{"compound": "monoclinic LiBiSi₂O₆", "space_group": "No. 15", "method": "DFT-HSE06", "theoretical least direct gap [eV]": 4.91}
{"compound": "monoclinic CdZn₂Se₃", "space_group": "No. 9", "method": "DFT-r2SCAN", "theoretical least direct gap [eV]": 1.50}
{"compound": "tetragonal ZnCN₂", "space_group": "No. 122", "method": "DFT-HSE06", "theoretical least direct gap [eV]": 5.24, "density [g/cm³]": 3.26, "energy above competing phases [meV/atom]": -85}
{"compound": "monoclinic Li₃TaO₄", "space_group": "No. 13", "method": "DFT-r2SCAN", "theoretical least direct gap [eV]": 5.22, "measured": "Li3TaO4 (alloy, Fm-3m): smallest direct gap = 4.95 eV (diffuse reflectance)"}
{"compound": "monoclinic In₅As₃S₃", "space_group": "No. 8", "method": "DFT-HSE06", "theoretical least direct gap [eV]": 1.50, "theoretical band gap with spin-orbit coupling [eV]": 1.45}
{"compound": "monoclinic ordered ZnTe₀.₅S₀.₅", "space_group": "No. 8", "method": "DFT-HSE06", "theoretical least direct gap [eV]": 2.15, "theoretical band gap with spin-orbit coupling [eV]": 2.03, "measured": "ZnTe0.5S0.5 (alloy): band gap = 2.36 eV"}
{"compound": "beta-NaFeO2-type LiGaS₂", "method": "DFT-HSE06", "theoretical least direct gap [eV]": 4.30, "theoretical band gap with spin-orbit coupling [eV]": 4.28, "measured": "band gap = 3.93 eV (300 K, optical absorption), band gap = 4.15 eV (orthorhombic Pna21, single crystal, optical absorption)"}
{"compound": "KSn(SO4)F", "space_group": "P-1", "method": "DFT-HSE06", "theoretical least direct gap [eV]": 5.10, "theoretical band gap with spin-orbit coupling [eV]": 5.07, "density [g/cm³]": 3.23, "energy above competing phases [meV/atom]": 20}